With PBE+U, we obtain for Pd₂GdGe (Pnma, #62) a maximum local spin moment of 6.910 Bohr magnetons.

With PBE+D3(BJ), we obtain for SnGe₂Si₃N₈ (Pm, #6) (+1% uniaxial strain along [001]) a theoretical lowest direct band-gap energy E_dir of 2.604 eV.

With GFN1-xTB (tight binding), we obtain for cubic diamond (C) (+1% biaxial strain in the (001) plane) a theoretical lowest direct band-gap energy E_dir of 5.660 eV. When unstrained C (Fd-3m) is measured, the smallest direct gap is 7.3 eV (ultraviolet reflectance with Kramers-Kronig analysis).

Calculations on Ti₃CN₂ (P3̄m1, #164) (+1.6% biaxial strain in the (0001) plane) with MACE-MPA-0 (machine-learned potential) yield a total energy per atom referenced to zero strain of 8.533 meV atom⁻¹ and an average in-plane normal stress (+ tensile, − compressive) of 8.563 GPa.

With GLLB-SC, we obtain for RbO3Cl (R3m) a theoretical VBM–CBM gap of 8.19 eV.

Calculations on body-centered tetragonal In with GGA-PBEsol yield a highest zone-center phonon frequency of the computed cell of 95.31 cm⁻¹.

With GGA-PBE, we obtain for VK₂CS (P6̄m2, #187) a crystal density of 2.489 g/cm3, a mean NN distance of 2.579 Å, an a-axis lattice constant of 3.506 Å, a c of 10.86 Å and a ⟨d⟩ from the K site to its 4 NNs of 3.033 Å.

With MACE-MPA-0 (machine-learned potential), we obtain for La2Ni8ZnGa (P-6m2) (remark: without LO-TO splitting) a highest phonon wavenumber at q = 0 (without LO–TO splitting) of 279 cm⁻¹.

With HSE, we obtain for GaIn₂As₃ (P3m1, #156) a theoretical lowest direct band-gap energy E_dir of 0.381 eV.

Calculations on TiNbS4 (R-3m) with GGA-PBEsol yield a crystal density of 4.692 g/cm3, a mean NN distance of 2.448 Å, an a-axis lattice constant of 4.510 Å, a c of 16.21 Å and a ⟨d⟩ from the S site to its 4 NNs of 2.574 Å.

Calculations on W₄Se₅Te₃ (Cm, #8) (+1.6% biaxial strain in the (100) plane) with SevenNet-0+D3(BJ) (machine-learned potential) yield a volume of 22.5 Å^3/atom.

Calculations on W₂CdMgO₈ (P2, #3) with RPBE (remark: doubtful) yield an orientationally averaged effective hole mass (harmonic average) of 2.469 m_e.

With revPBE, we obtain for VLaNaO₄ (I4mm, #107) (spins ferromagnetic) an enthalpy of formation of -2.45 eV per atom.

With GGA-PBEsol, we obtain for Nb₃Ta₃C₂N₄ (Cm, #8) (-1% biaxial strain in the (001) plane) a longest C–X distance (X = first-shell neighbor) of 2.211 Å and an out-of-plane strain ε⊥ for the (001) orientation of 0.760 %.

Calculations on Ga₃As₂Sb (I4̄m2, #119) with r²SCAN yield a volume of 24.7 Å^3/atom.

Calculations on NaGa4 (I4/mmm) (-1.2% biaxial strain in the (001) plane) with GGA-PBEsol yield an a-axis lattice constant of 4.151 Å, a crystal density of 5.145 g/cm3, a minimum first-shell distance around Na of 3.188 Å and an out-of-plane strain ε⊥ for the (001) orientation of 0.494 %. In experiments on unstrained NaGa4 (I4/mmm), a = 4.226, c = 11.263 Å.

With GGA-PBEsol, we obtain for hexagonal La₂O₃ (-3% biaxial strain in the (0001) plane) a total energy per atom referenced to zero strain of 23.38 meV atom⁻¹ and an average in-plane normal stress (+ tensile, − compressive) of -7.954 GPa.

With GGA-PBE, we obtain for W₂TiB₆ (R3̄m, #166) a volume of 8.7 Å^3/atom.

Calculations on BAlNSb (Pmm2) (at 9 GPa) with GGA-PBEsol yield a volume of 13.3 Å^3/atom.

With rigid-ion Morse (force field), we obtain for Zn₅CoO₆ (P3m1, #156) a volume of 11.7 Å^3/atom.

Calculations on a 2D form of BiSb₃S₆ with GLLB-SC yield an orientationally averaged effective hole mass (harmonic average) of 0.778 m_e.

With GGA-PBEsol, we obtain for Al₅Ga₂As₅Sb₂ (R3m, #160) an enthalpy of formation of -0.32 eV per atom.

Calculations on GeSi₃ (P3m1, #156) (+1% biaxial strain in the (10-10) plane) with GFN1-xTB (tight binding) yield a lowest zone-center optical phonon frequency (negative if imaginary) of 79.40 cm⁻¹.

Calculations on AlGaP₂ (P4̄m2, #115) (+1.6% uniaxial strain along [100]) with GGA-PBE yield a c of 5.461 Å, a crystal density of 3.130 g/cm3, a mean NN distance of 2.385 Å, a minimum first-shell distance around Al of 2.380 Å, a longest Al–X distance (X = first-shell neighbor) of 2.393 Å and an average strain perpendicular to the loading direction of -0.370 %.